r2SCAN gives ordered Hf0.75Zr0.25C (space group #166) a formation enthalpy of -1.06 eV atom⁻¹.
r2SCAN predicts that HfZr2TiPt4 (space group Cm) has a formation enthalpy of -1.14 eV atom⁻¹.
r2SCAN predicts that orthorhombic perovskite cadmium metatitanate (space group #62) (gap: HSE06, wavelength: 589, thickness: 500) has a calculated EP at the smallest direct gap of 0.00 eV.
a thermal average over PBEsol's bands (fitted to HSE06's) gives 2H-SiC (space group P63mc) (carriers: both) an n-type conductivity effective mass from HSE06 bands of 0.345 m_0.
HSE06 gives K3GaO3 (space group #176) a formation enthalpy of -1.51 eV atom⁻¹.
r²SCAN+U predicts that FeAl2(PO4)3 (space group #161) has a formation enthalpy of -2.62 eV atom⁻¹.
r2SCAN predicts that iron thiogermanate (space group #62) has a reflectivity at 58.4 nm (TDDFT) of 13.1 %, a reflectivity at 30.4 nm (TDDFT) of 0.26 %, an inverse absorption coefficient α⁻¹ at 58.4 nm from time-dependent density functional theory of 15.7 nm and an inverse absorption coefficient α⁻¹ at 30.4 nm from time-dependent density functional theory of 61.7 nm.
r2SCAN gives W6ReIr (space group #200) a formation enthalpy of 0.00 eV atom⁻¹.
r2SCAN predicts that dicalcium germanide (space group #225) has a volume of 30.7 Å³/atom. Measurements on Ca2Ge (P63mc) find a volume of 31.39 Å³/atom (diffraction).
r2SCAN predicts that lutetium(III) oxide (space group #60) has a calculated smallest direct gap of 4.69 eV. In experiments on Lu2O3 (cubic, Ia-3), the band gap is 5.8 eV.
HSE06 gives ZrNbO3N (space group Pca21) an ε∞ of 6.47, a frequency of the lowest-lying optic mode at the zone centre of 89 cm^-1 and a highest phonon frequency at Γ with the non-analytical term correction of 853 cm^-1.
r2SCAN gives the (001) surface of BaOs2Si2 (space group Pnma) a WF of 3.04 eV.
HSE06 predicts that MgSn(BO3)2 (space group R-3) (temperature: 300, grain: 20) has a κL,c (300 K, BTE, HSE06) of 10.93 W m-1 K-1.
r2SCAN gives MgGa2HfN4 (space group R-3m) an ε∞ of 6.36, a frequency of the lowest-lying optic mode at the zone centre of 65 cm^-1, a highest phonon frequency at Γ with the non-analytical term correction of 894 cm^-1 and an average frequency ω_avg of the polar lattice vibrations of 284 cm^-1.
HSE06 predicts that Cu2ZnGaSi2P3S3 (space group P31) (carriers: electrons) has a smallest HSE06 direct gap between the first and second conduction bands near the band edge (up to 5 eV) of 0.01 eV and a HSE06-calculated limited DOS effective mass of electrons of 1.95 m_0.
r2SCAN predicts that Co4Fe8Te3Se9 (space group #6) has a formation enthalpy of -0.30 eV atom⁻¹.
r2SCAN predicts that filled skutterudite LaFe4P12 (wavelength: 633, thickness: 10) has a CIE 1976 colour parameter b* of 0.0, a CIE 1976 a,b chroma of 1, a planar-surface αs of 57 %, a visible light transmittance of a film 10 nm thick of 22 %, a width of the hyperbolic energy window of 0.00 eV and a polarization-dependent reflectance difference (633 nm) of 0 points.
derived from AMSET without the carriers' screening of phonons (r²SCAN's bands fitted to HSE06's, with spin-orbit coupling), and from the phonons' Boltzmann equation (r²SCAN+rVV10) predicts that SnGeS2 (space group P21/m) has a figure of merit zT at 600 K and optimal electron doping, with κl scaled from its 300 K value of 0.54.
r2SCAN gives Tm2RuIr3 (space group #194) (remark: 4f moments left out) a magnetic moment per atom of 0.00 μ_B/atom.
r2SCAN predicts that CaSc4B4ON2 (space group #156) has a formation enthalpy of -1.67 eV atom⁻¹.
r2SCAN gives the (114) face of scheelite-type calcium molybdenum oxide a surface energy σ of 0.65 J m-2.
r²SCAN+U predicts that AlTiB2O6 (space group #15) has a crystal density of 4.02 g/cm³ and a ΔE vs. competing phases of 8 meV atom⁻¹.
r2SCAN gives ScSnP2 (space group #166) a crystal density of 4.60 g/cm³, a ΔE vs. competing phases of 201 meV atom⁻¹, a cohesive energy Ec of 4.19 eV atom⁻¹ and a density of states at the Fermi energy of 0.44 per eV per atom.
r2SCAN gives the (210) face of Zn6Sn3P8 (space group #115) a surface energy σ of 0.68 J m-2.
HSE06 gives alpha-quartz SiO2 (space group P3121) a calculated smallest direct gap of 8.08 eV. Experimentally, SiO2 (P42/mnm) has an optical gap of 8.75 eV (single crystal, 290 K, optical absorption threshold).
TASK gives GeSiP2 (space group R3m) a calculated TASK lowest direct band gap minus fundamental band gap of 1.42 eV.
r2SCAN predicts that Ni7Be4Zn2Si (space group #123) has a r2SCAN electron-phonon resistivity at 300 K in the lowest-resistivity direction of 7.75 μΩ·cm, a ratio of the largest to the smallest principal resistivity calculated with r2SCAN of 1.25, a phonon contribution to the electrical resistivity at 77 K (Ziman formula) of 0.94 μΩ·cm, a temperature coefficient of resistivity (TCR) due to electron-phonon scattering at 300 K, calculated with r2SCAN of 0.402 % per K, a τ_Drude (300 K, r2SCAN) of 22.7 fs and a plasma energy ħω_p (r2SCAN) of 5.10 eV.
r2SCAN gives ZnGa2SiAs4 (space group #121) a crystal density of 5.00 g/cm³, a ΔE vs. competing phases of 1 meV atom⁻¹ and a cohesive energy Ec of 3.28 eV atom⁻¹.
phonons at Γ and the response to a field (r²SCAN+rVV10) gives Pb7Bi4Te13 (space group #2) (temperature: 600, bands: hse06, carriers: electrons, doping: 19) an ε_static as supplied to AMSET of 122.9 and a ħω_po of 14 meV.
r²SCAN, Reuss's bound at 300 K gives cubic perovskite caesium magnesium fluoride a r2SCAN-calculated K_Reuss at 300 K of 66.1 GPa.
PBEsol gives Rb6BaSnNb6O21 (space group R3) a calculated band-gap energy of 2.36 eV.
r²SCAN+rVV10 predicts that Ba2OI2 (space group #72) has a crystal density of 5.10 g/cm³, a ΔE vs. competing phases of -40 meV atom⁻¹ and a cohesive energy Ec of 4.55 eV atom⁻¹.